First-principles data

LuHf3Pt4Sn4 in P-43m by r2SCAN -> cell volume per atom 21.7 Å³/atom
NaO3Ta in R-3c by r2SCANh -> cell volume per atom 11.7 Å³/atom; vs experiment: NaO3Ta (Pnma): volume = 11.74 Å³/atom (diffraction)
Al2Ca3S12Si3 in Ia-3d by r2SCAN -> cell volume per atom 20.2 Å³/atom
PSSi in Pnma by r2SCAN -> cell volume per atom 21.7 Å³/atom
Bi2O5Te in C2/c by r2SCAN+rVV10 -> cell volume per atom 16.2 Å³/atom; vs experiment: Bi2O5Te (Aem2): volume = 16.48 Å³/atom (diffraction)
MgNa2S4Si in I-42m by r2SCAN+rVV10 -> cell volume per atom 19.8 Å³/atom
Sc2RhIn in P4/mmm by r2SCAN -> cell volume per atom 19.6 Å³/atom
NaGaO2 in Pna21 by r2SCAN -> cell volume per atom 13.1 Å³/atom; vs experiment: volume = 13.12 Å³/atom (diffraction)